{"compound": "Pd₂₀Au₃Ge₆", "space_group": "Fm3̄m, No. 225", "method": "r2SCAN", "bulk modulus K [GPa]": 158}
{"compound": "Ag₂ZnMnO₄", "space_group": "P2/c, No. 13", "method": "r2SCAN+U", "bulk modulus K [GPa]": 145}
{"compound": "LaPt₂GaSi", "space_group": "P4/nmm, No. 129", "method": "r2SCAN", "bulk modulus K [GPa]": 142}
{"compound": "LaNiO2(O2)", "space_group": "P-1", "method": "r2SCAN", "bulk modulus K [GPa]": 105}
{"compound": "Gd₂Mo₂O₇", "space_group": "I4₁/a, No. 88", "method": "r2SCAN+U", "bulk modulus K [GPa]": 194, "experimental value": "Gd2Mo2O7 (Fd-3m): bulk modulus = 151.8 GPa (powder, 295 K, synchrotron XRD in a diamond anvil cell)"}
{"compound": "Fe₆Ga₂B", "space_group": "P6̄2m, No. 189", "method": "r2SCAN", "bulk modulus K [GPa]": 161}
{"compound": "MgFe₂Cr₃O₈", "space_group": "R3m, No. 160", "method": "r2SCAN+U", "bulk modulus K [GPa]": 186}
{"compound": "cubic double perovskite Ba₂CaOsO₆", "method": "r2SCAN", "bulk modulus K [GPa]": 125}
{"compound": "HfZrCN", "space_group": "R3m", "method": "r2SCAN", "bulk modulus K [GPa]": 255}
{"compound": "FeAs₂O₆", "space_group": "P3̄1m, No. 162", "method": "r2SCAN+U", "bulk modulus K [GPa]": 163}
{"compound": "Ge₃Te₂S", "space_group": "P3̄m1, No. 164", "method": "r2SCAN+rVV10", "bulk modulus K [GPa]": 59}
{"compound": "Y2CuSe", "space_group": "R-3m", "method": "r2SCAN", "bulk modulus K [GPa]": 72}
{"compound": "Cs₃IrO₄", "space_group": "I4/mmm, No. 139", "method": "r2SCAN", "bulk modulus K [GPa]": 34}
{"compound": "Y4SiS3", "space_group": "I4/mmm", "method": "r2SCAN", "bulk modulus K [GPa]": 89}
{"compound": "monoclinic V₂O₃", "method": "r2SCAN+U", "bulk modulus K [GPa]": 216, "experimental value": "V2O3 (R-3c): bulk modulus = 197 GPa (powder, synchrotron X-ray diffraction in helium to 18.9 GPa)"}
{"compound": "Sc4AsTe3", "space_group": "I4/mmm", "method": "r2SCAN+rVV10", "bulk modulus K [GPa]": 72}
{"compound": "Sc₄Rh₇Ge₆", "space_group": "Im3̄m, No. 229", "method": "r2SCAN", "bulk modulus K [GPa]": 166}
{"compound": "MgMn₆Sn₆", "space_group": "P6/mmm, No. 191", "method": "r2SCAN", "bulk modulus K [GPa]": 63}
{"compound": "CaTh₄Pd₁₅", "space_group": "P4/mmm, No. 123", "method": "r2SCAN", "bulk modulus K [GPa]": 139}
{"compound": "La₂Co₂Rh₃B₄", "space_group": "Fmmm, No. 69", "method": "r2SCAN", "bulk modulus K [GPa]": 184}
{"compound": "Ni2V4O9", "space_group": "Cc", "method": "r2SCAN+U+rVV10", "bulk modulus K [GPa]": 218}
{"compound": "Mn5Co3", "space_group": "P4/mmm", "method": "r2SCAN", "bulk modulus K [GPa]": 145}
{"compound": "Sc₄IrAl₃", "space_group": "Pmmm, No. 47", "method": "r2SCAN", "bulk modulus K [GPa]": 98}
{"compound": "KInTe₂", "space_group": "I4/mcm, No. 140", "method": "r2SCAN+rVV10", "bulk modulus K [GPa]": 22}
{"compound": "beta-ZrNCl", "method": "r2SCAN+rVV10", "bulk modulus K [GPa]": 55}
{"compound": "Y₂Mo₂O₇", "space_group": "I4₁/a, No. 88", "method": "r2SCAN+U", "bulk modulus K [GPa]": 195}
{"compound": "LaAsTe", "space_group": "Pnma, No. 62", "method": "r2SCAN", "bulk modulus K [GPa]": 61}
{"compound": "MnCo2", "space_group": "P-3m1", "method": "r2SCAN", "bulk modulus K [GPa]": 161}
{"compound": "Tl₂SnCl₆", "space_group": "Fm3̄m, No. 225", "method": "r2SCAN+rVV10", "bulk modulus K [GPa]": 23}
{"compound": "Zn₃WN₄", "space_group": "Pmn2₁, No. 31", "method": "r2SCAN", "bulk modulus K [GPa]": 162}
{"compound": "Zn₂V₄O₉", "space_group": "P1̄, No. 2", "method": "r2SCAN+U", "bulk modulus K [GPa]": 203}
{"compound": "Cu₂GeO₃", "space_group": "Cc, No. 9", "method": "r2SCAN", "bulk modulus K [GPa]": 81}